DFT results

Mg3TeO6 (space group R-3, rhombohedral) / r2SCAN+rVV10 / incompressibility 141 GPa
LaBi3Ti3O12 (space group Pc, monoclinic) / r2SCAN+rVV10 / incompressibility 101 GPa
wurtzite BP / r2SCAN+rVV10 / incompressibility 172 GPa [lab value: BP (F-43m): bulk modulus = 172 GPa]
CaCe2N3 (space group C2/m) / r2SCAN / incompressibility 123 GPa
Al2Si2O7 (space group C2/c, monoclinic) / r2SCAN+U / incompressibility 146 GPa
CaPb3Se4 (space group Pm-3m, cubic) / r2SCAN+rVV10 / incompressibility 54 GPa
G-phase Ta6Co16Ge7 / r2SCAN / incompressibility 221 GPa
Cu4TiTe4 (space group I-42m, tetragonal) / r2SCAN+rVV10 / incompressibility 62 GPa
La2O2(O2) (space group C2/m, monoclinic) / r2SCAN / incompressibility 128 GPa
Sc7ZrN8 (space group Fm-3m, cubic) / r2SCAN / incompressibility 221 GPa
zavaritskite (BiOF) (space group P4/nmm) / r2SCAN / incompressibility 101 GPa
La3ZnO (space group Cmcm, orthorhombic) / r2SCAN / incompressibility 56 GPa
ZrB (space group R-3m) / r2SCAN+D4 / incompressibility 159 GPa
Sc2CoCuSn2 (space group P3m1, trigonal) / r2SCAN / incompressibility 88 GPa
CaMgBi (space group P4/nmm) / r2SCAN+rVV10 / incompressibility 38 GPa
Ti5Sn3O (space group P6_3/mcm, hexagonal) / r2SCAN / incompressibility 129 GPa
CuMg2AlTe4 (space group I-42m, tetragonal) / r2SCAN+rVV10 / incompressibility 47 GPa
Bi2MgTiO6 (space group P2_1/c, monoclinic) / r2SCAN / incompressibility 160 GPa
TaZn2Ga (space group P4/mmm, tetragonal) / r2SCAN / incompressibility 148 GPa
Ti2NbSn (space group Cmcm, orthorhombic) / r2SCAN / incompressibility 137 GPa
Ti5Tc3 (space group P4/mmm) / r2SCAN / incompressibility 164 GPa
CuPtF6 (space group P-1, triclinic) / r2SCAN+U / incompressibility 47 GPa
half-Heusler FeTiTe / r2SCAN+rVV10 / incompressibility 162 GPa
A15 W / r2SCAN / incompressibility 316 GPa [lab value: W (bcc, Im-3m): bulk modulus = 323.2 GPa]
HgPd4Te3 (space group Imm2, orthorhombic) / r2SCAN / incompressibility 102 GPa
Nb4GaC3 (space group P6_3/mmc, hexagonal) / r2SCAN / incompressibility 231 GPa
Bi(N3)3 (space group P-1) / r2SCAN+D4 / incompressibility 22 GPa
Hf2W3Re2 (space group I4/mmm, tetragonal) / r2SCAN / incompressibility 249 GPa
Ag2CuTiO4 (space group P2/m, monoclinic) / r2SCAN+U / incompressibility 130 GPa
ScZrNi2SnSb (space group R3m) / r2SCAN / incompressibility 121 GPa
Pb5ZrTi4O15 (space group Cmm2, orthorhombic) / r2SCAN+rVV10 / incompressibility 106 GPa
Cu2SnTeSe2 (space group Imm2) / r2SCAN / incompressibility 58 GPa